Computed values

ScW2B4 (#71)
functional: WC
average DOS within approximately ±0.2 eV of the Fermi level: 0.203 states/eV per atom

GaAl2P3 (#156), +1% uniaxial deformation along [0001]
functional: PET-OMAD-S+D3(BJ) (machine-learned potential)
lattice thermal conductivity at 300 K, averaged over x, y and z: 43.29 W/mK
κ_lat ⊥ c at 300 K: 48.44 W/mK
lattice thermal conductivity parallel to c (300 K): 33.00 W/mK
directionally averaged lattice thermal conductivity at 300 K without isotope scattering: 44.30 W/mK

LaNiAl4Ge2 (R-3m), -1% biaxial strain in the (0001) plane
functional: vdW-DF-C09
average DOS within approximately ±0.2 eV of the Fermi level: 0.229 states/eV per atom

Pt2Cu3Ag3 (Fmmm)
functional: MS0
formation energy from the elements: 0.0 eV per atom

Mo2Co3Ag (P-6m2)
functional: MACE-MPA-0 (machine-learned potential)
elastic modulus C44: 42.17 GPa
VRH Poisson's ratio: 0.379
longitudinal acoustic velocity (polycrystalline average): 4.980 km s⁻¹
isotropic aggregate VS: 2.201 km s⁻¹
θD from the mean sound velocity: 309.8 K

Si5C (#156), (0001) biaxial strain, ε = +0.8%
functional: DFT-PBEsol
lowest zone-centre optic mode frequency (negative when imaginary): 95.81 cm^-1

NaCaYF6 (#143)
functional: DFT-r2SCAN
remark: doubtful
reciprocal of the direction-averaged inverse hole effective mass: 4.409 mₑ

Fr2CuF5 (P4/mmm)
functional: DFT-r2SCAN
formation energy from the elements: -2.4 eV per atom

Ti2ZnN (Cmcm)
functional: DFT-PBEsol
average DOS within approximately ±0.4 eV of the Fermi level: 0.544 states/eV per atom

1T-HfS2 (P-3m1), -4.5% uniaxial strain along [11-20]
functional: HSE06+D3(BJ)
calculated band gap Eg: 1.3 eV
lab value: unstrained HfS2 (CdI2-type layered hexagonal, P-3m1): band gap = 2.01 eV (single crystal, 300 K, optical absorption)

Nb2SiC (#194)
functional: DFT-HSE06
remark: doubtful: it includes the strain energy of another functional's geometry
formation energy from the elements: -0.7 eV per atom

SeOF2 (#29), pressurized to 4 GPa
functional: PET-OMAD-S+D3(BJ) (machine-learned potential)
lowest zone-centre optic mode frequency (negative when imaginary): 45.13 cm^-1